First-principles data

We ran r2SCAN+D3(BJ) on Mo1 Re1 S2 Te2 (Pmn21) and found that its DOS near EF (about ±0.4 eV) is 0.280 states/eV per atom.
We ran GGA-PBE on ferroelectric lithium metatantalate and found that its volume is 10.8 Å³/atom. In experiments on it, the volume is 10.57 Å³/atom (293 K, diffraction).
When PbSrZr2O6 (Amm2) (on the lattice of BaSrZr2O6) is calculated with vdW-DF2, the calculated direct gap Eg,dir is 3.716 eV.
When a 2D sheet of Cr1 S1 Se1 (on the lattice of VSSe) is calculated with GGA-PBE, the magnetic moment is 0.74 Bohr magnetons per atom.
When rutile-type silicon(IV) oxide is calculated with PBE+D3(BJ) (remark: doubtful: it includes the strain energy of another functional's geometry), the formation energy per atom is -2.72 eV atom⁻¹. When it is measured, the formation enthalpy is -874.4 kJ/mol (stishovite, 298 K).
When titanium(IV) carbide (TiC) (Fm-3m) (on the lattice of VC) is calculated with DFT-LDA, the DOS near EF (about ±0.2 eV) is 0.140 states/eV per atom, the Hill shear modulus is 265.6 GPa, the VRH Young's modulus is 667.2 GPa, the C11 is 959.4 GPa, the C12 is 203.7 GPa and the C44 is 209.1 GPa. When unstrained TiC (Fm-3m) is measured, the shear modulus is 193.1 GPa and the Young's modulus is 430 GPa (whisker). When unstrained TiC (NaCl structure, Fm-3m) is measured, the C11 is 500 GPa, the C12 is 113 GPa and the C44 is 175 GPa.
When Al2 Ni1 Ru1 (Cmmm) is calculated with PW91, the volume is 12.9 Å³/atom.
We ran GGA-PBE on Al1 In1 Sb2 (P-4m2) and found that its B0 is 44 GPa.